DFT results

We ran DFT (PBEsol) on monoclinic GeO₄Si (Cc) (under biaxial strain of +1.6% in the (001) plane) and found that its energy difference ΔE with respect to the unstrained lattice is 1.582 meV/atom and its average of the two in-plane principal stresses (tension taken as positive) is 1.011 GPa.

When Y4HfZrN6 (C2/m) (-3.6% biaxial strain in the (001) plane) is calculated with DFT (PBEsol) (remark: without LO-TO splitting), the ω_max(Γ) is 603 cm-1.

When MgCdZn2Te4 (P3m1) is calculated with DFT (PBEsol), the electron effective mass m* is 0.09 mₑ.

We ran r2SCAN meta-GGA on wurtzite BP (P63mc) and found that its average lattice thermal conductivity at 300 K is 402.3 W/mK, its lattice thermal conductivity perpendicular to the c axis at 300 K is 425.4 W/mK, its κL along the c axis at 300 K is 356.0 W/mK and its mean phonon thermal conductivity κph at 300 K, excluding phonon-isotope scattering is 436.5 W/mK. Experiment gives BP (F-43m) a thermal conductivity of 350 W/(m K) (300 K). Experiment gives BP (zincblende, F-43m) a thermal conductivity of 4.6 W/(cm K).

We ran DFT (PBEsol) on orthorhombic B₂Ta (Pmmn) and found that its D(E) averaged from about 0.2 eV below to about 0.2 eV above EF is 0.489 states/eV per atom, its modulus of rigidity (Hill average) is 155.0 GPa, its modulus of elasticity (Hill average) is 387.9 GPa, its Drude ħω_p (rms average over x, y and z) is 4.645 eV, its ρ0λ averaged over transport directions is 10.52 10⁻¹⁶ Ω m² and its Voigt-Reuss-Hill Poisson ratio ν_VRH is 0.251. As measured, B2Ta (P6/mmm) has a shear modulus of 228 GPa (powder) and a Young's modulus of 550 GPa.

We ran r2SCAN meta-GGA on monoclinic Be₃Se₅TeZn₃ (Cm) and found that its volume per atom is 20.9 A^3/atom.

When orthorhombic CdO₄Sn₃ (Pmm2) is calculated with TASK (remark: doubtful: the gap is so narrow that the bands may be inverted), the directionally averaged hole effective mass (harmonic mean) is 0.390 mₑ.

When MgCuZnCdSe4 (I-4) (at 2 GPa) is calculated with DFT-LDA, the calculated band gap is 0.00 eV.

We ran SOGGA on orthorhombic Ag₂BaGa₆Sr (Amm2) and found that its ΔHf is -0.40 eV per atom.

When rhombohedral CaPbSe₂ (R3̄m) is calculated with r2SCAN meta-GGA (remark: without LO-TO splitting), the ω_max(Γ) is 198 cm-1.

When Ag2B2S3Se (C2) is calculated with MGGAC, the electron effective mass m* is 0.37 mₑ.

When vacancy-ordered double perovskite Cs2SnBr6 (Fm-3m) is calculated with DFT (PBEsol), the calculated smallest valence-to-conduction band gap at the same k-point is 1.263 eV.

We ran DFT (PBEsol) on triclinic CdGa₂N₈P₂Zn₃ (P1) and found that its electron effective mass m* is 0.28 mₑ.

We ran DFT-LDA on LiAlSnPbO6 (R3) (remark: doubtful: it includes the strain energy of another functional's geometry) and found that its ΔHf is -2.13 eV per atom.

When TiSi6C7 (R3m) is calculated with DFT (PBEsol), the electron effective mass m* is 1.11 mₑ.

When beta-NNb₂ (P3̄1m) is calculated with MS-PBEl, the ΔHf is -0.89 eV per atom. In experiments on it, the formation enthalpy is -255.6 kJ/mol (298.15 K, combustion bomb calorimetry).